Crystal & Symmetry & System & Theory & Remark & Result & experiment \\
\hline
Ga2CS & R3m & Sb substituting for S, 1 in 7 & PBEsol+D3 & - & calculated largest energy gap near the Fermi level 1.030 eV; calculated electronic gap between occupied and empty levels 0.000 eV & - \\
Cd3ZnS3Se & R3m & Se_S^{×}, 32-atom cell & HSE06@PBE & - & calculated largest energy gap near the Fermi level 2.007 eV; calculated electronic gap between occupied and empty levels 2.007 eV & - \\
HfZrS3Se & P3m1 & P_Se, 1 in 4 & HSEsol & - & calculated largest energy gap near the Fermi level 0.579 eV; calculated electronic gap between occupied and empty levels 0.000 eV & - \\
ScIn2Al3N6 & P3m1 & Sn_In (site 1 of 2), 1 in 6 & DFT-r2SCAN & - & calculated largest energy gap near the Fermi level 1.074 eV; calculated electronic gap between occupied and empty levels 0.000 eV & - \\
ordered HgSe0.5Te0.5 & R3m & V_Te^{×}, 28-atom cell & PBE+D3 & - & calculated largest energy gap near the Fermi level 0.299 eV; calculated electronic gap between occupied and empty levels 0.000 eV & - \\
ordered Ge0.375Si0.625 & R3m & Si_Ge^{×} (site 1 of 3), 32-atom cell & rSCAN & - & calculated largest energy gap near the Fermi level 0.754 eV; calculated electronic gap between occupied and empty levels 0.754 eV & - \\
Sr2BN2Br & R-3m & S_Br, 1 in 4 & DFT-PBEsol & - & calculated largest energy gap near the Fermi level 2.567 eV; calculated electronic gap between occupied and empty levels 0.000 eV & - \\
ordered GaSe0.5S0.5 & P-6m2 & S_Ga^{×} (next to 1 Ga and 3 Se), 32-atom cell & HSE06@PBE & - & calculated largest energy gap near the Fermi level 1.038 eV; calculated electronic gap between occupied and empty levels 1.038 eV; total magnetic moment per cell 0.999 Bohr magnetons; maximum spin magnetic moment on a single atom 0.230 Bohr magnetons & - \\
BiSc3Se2Te3S & - & V_Sc^{×} (next to 3 Se and 3 Te) in a sheet, 20-atom cell & DFT (LDA) & doubtful: the cell, or its vacuum, may be too small for this result & calculated largest energy gap near the Fermi level 0.619 eV & - \\
HfSe2 & - & P substituting for Se in a sheet, under -0.8% of biaxial strain in its plane, 12.5% P & DFT-PBEsol & - & calculated largest energy gap near the Fermi level 0.253 eV; calculated electronic gap between occupied and empty levels 0.000 eV & - \\
rock-salt NaF & Fm-3m & - & AM05 & - & calculated largest energy gap near the Fermi level 6.328 eV; calculated electronic gap between occupied and empty levels 6.328 eV & band gap 11.5 eV (approximate value) \\
ordered Sc0.5In0.5N & R-3m & V_In^{×}, 28-atom cell & DFT-PBE & - & calculated largest energy gap near the Fermi level 2.081 eV; calculated electronic gap between occupied and empty levels 0.000 eV & - \\
SbSeI & Pnma & I_i^{×}, 24-atom cell & r2SCAN+rVV10 & - & calculated largest energy gap near the Fermi level 0.486 eV; calculated electronic gap between occupied and empty levels 0.000 eV & undoped SbSeI (Pnma): band gap 1.7 eV (powder, diffuse reflectance) \\
SnGe4SeTe4 & Cm & - & rev-vdW-DF2 & - & calculated largest energy gap near the Fermi level 0.601 eV; calculated electronic gap between occupied and empty levels 0.601 eV & - \\
wurtzite MgS & P63mc & neutral Mg vacancy, 36-atom cell & DFT-PBEsol & - & calculated largest energy gap near the Fermi level 3.062 eV; calculated electronic gap between occupied and empty levels 0.000 eV & - \\
ordered Ge1.5Si1.5N4 & C2 & Al_Si (site 1 of 2), 1 in 6 & DFT (LDA) & - & calculated largest energy gap near the Fermi level 2.772 eV; calculated electronic gap between occupied and empty levels 0.000 eV & - \\
2H-GaAs & - & Sc_Ga, 1 in 24 & r2SCANh & - & calculated largest energy gap near the Fermi level 1.647 eV; calculated electronic gap between occupied and empty levels 1.647 eV & undoped GaAs (phase not stated): band gap 1.43 eV (E0 gap) \\
ordered Mg0.25Zn0.75Cl2 & P1 & Br_Cl (site 4 of 8), 1 in 16 & DFT-r2SCAN & - & calculated largest energy gap near the Fermi level 4.733 eV; calculated electronic gap between occupied and empty levels 4.733 eV & - \\
ordered AlP0.5As0.5 & R3m & V_Al^{×} (next to 1 As and 3 P), 28-atom cell & DFT-PBE & doubtful: the moment doesn't fit the electron count, so bands are partly filled on this k-mesh & calculated largest energy gap near the Fermi level 1.292 eV; calculated electronic gap between occupied and empty levels 0.000 eV & - \\
ordered GaP0.2As0.8 & Cm & Si_As (site 1 of 2), 1 in 12 & WC & - & calculated largest energy gap near the Fermi level 0.608 eV; calculated electronic gap between occupied and empty levels 0.000 eV & undoped GaP0.2As0.8 (alloy, F-43m): band gap 1.62 eV (300 K) \\
15R-ZnS & - & - & DFT-r2SCAN & - & calculated largest energy gap near the Fermi level 2.838 eV; calculated electronic gap between occupied and empty levels 2.838 eV & ZnS (β, F-43m): band gap 3.6 eV (0 K) \\
Na5MgAg2O4 & P1 & middle pair & DFT-PBE & - & calculated largest energy gap near the Fermi level 1.156 eV; calculated electronic gap between occupied and empty levels 1.156 eV & - \\
Mg8S6SeTe & Cm & Al_Mg (site 6 of 8), 12.5% Al & r2SCAN+rVV10 & - & calculated largest energy gap near the Fermi level 1.616 eV; calculated electronic gap between occupied and empty levels 0.000 eV & - \\
MgCdSi2As4 & I-4 & Sn_As, 1 in 20 & DFT-r2SCAN & - & calculated largest energy gap near the Fermi level 1.015 eV; calculated electronic gap between occupied and empty levels 0.000 eV & - \\
hexagonal La2O3 & P-3m1 & V_La^{×}, 30-atom cell & DFT-PBEsol & - & calculated largest energy gap near the Fermi level 3.922 eV; calculated electronic gap between occupied and empty levels 0.000 eV & undoped La2O3 (P-3m1): band gap 5.5 eV (optical edge) \\
Na3AsSe3 & P213 & P_As, 1 in 4 & DFT-PBEsol & - & calculated largest energy gap near the Fermi level 1.846 eV; calculated electronic gap between occupied and empty levels 1.846 eV & - \\
Al12As9SbP2 & Pm & V_As^{×} (site 1 of 6), 24-atom cell & DFT-PBE & doubtful: the moment doesn't fit the electron count, so bands are partly filled on this k-mesh & calculated largest energy gap near the Fermi level 0.233 eV; calculated electronic gap between occupied and empty levels 0.000 eV & - \\
Li5TaO5 & C2/m & - & HSE06@PBE & - & calculated largest energy gap near the Fermi level 5.709 eV; calculated electronic gap between occupied and empty levels 5.709 eV & - \\
CsLiSO4 & P63 & Ba_Cs, 1 in 4 & HSE06@PBE & - & calculated largest energy gap near the Fermi level 4.886 eV; calculated electronic gap between occupied and empty levels 0.758 eV; total magnetic moment per cell 1 Bohr magnetons; maximum spin magnetic moment on a single atom 0.075 Bohr magnetons & - \\
MgZn5O6 & Cm & Al_Zn (site 4 of 5), 1 in 15 & WC & - & calculated largest energy gap near the Fermi level 1.254 eV; calculated electronic gap between occupied and empty levels 0.000 eV & - \\
Si5GeN8 & Pm & O substituting for N (site 5 of 8), 1 in 16 & GFN1-xTB (tight binding) & doubtful & calculated largest energy gap near the Fermi level 2.027 eV & - \\
KTaO3 & Pm-3m & N_O, 16.7% N & DFT-HSE06 & - & calculated largest energy gap near the Fermi level 0.808 eV; calculated electronic gap between occupied and empty levels 0.000 eV; total magnetic moment per cell 1 Bohr magnetons; maximum spin magnetic moment on a single atom 0.613 Bohr magnetons & undoped KTaO3 (perovskite, Pm-3m): band gap 3.6 eV \\